At the HSE level, a two-dimensional structure of TiVTe4 [P2/m, no. 10] (layer number N = 1) shows a calculated band-gap energy of 0.0 eV.
According to DFT-LDA, TaSnS2Se2 [P3m1, no. 156] (remark: doubtful: it includes the strain energy of another functional's geometry) has a ΔEf of -0.7 eV per atom.
At the SevenNet-l3i5 (machine-learned potential) level, RuCoGeSi [P21, no. 4] shows a Voigt–Reuss–Hill shear modulus of 56.08 GPa, a modulus of elasticity (Hill average) of 149.6 GPa, a Poisson's ratio (Voigt–Reuss–Hill average) of 0.334, a polycrystalline longitudinal sound velocity of 5.186 km/s, a polycrystalline transverse sound velocity of 2.592 km/s and a Debye temperature (elastic) of 368.5 K.
Measurements on Na5ReO6 (C2/m) find a volume of 10.83 Å³/atom (diffraction). At the r²SCAN level, Na5ReO6 [C2/m] shows a volume per atom of 12 Å^3/atom.
According to GGA-PBE, a (001) slab of CdAs [Pbca, no. 61] (8.2 Å thick) has an electron affinity χ of 3.9 eV.
In experiments on HfB2 (P6/mmm), the density is 11.2 g/cm³ (ceramic, bulk density). According to GGA-PBE, HfB2 (hafnium diboride) [Cmmm, no. 65] has a ρ of 11.14 g cm⁻³, a mean nearest-neighbor separation of 2.048 Å and an average distance from Hf to its 12 nearest neighbors of 2.516 Å.
According to revTPSS, Mo2S2SeTe [P3m1, no. 156] has a calculated largest energy gap near the Fermi level of 0.299 eV and a calculated energy of the lowest unoccupied state relative to the highest occupied state of 0.299 eV.
According to GGA-PBE, Al substituting for Si (10-fold site) in PtNi3Ge2Si2 [P4mm] (under -1% of biaxial strain in the (001) plane, 25% Al) has a lattice parameter a of 3.276 Å, a c of 9.915 Å, an average nearest-neighbor distance at the 10-coordinate dopant site of 2.624 Å and a relative change in volume per atom of 0.464 %.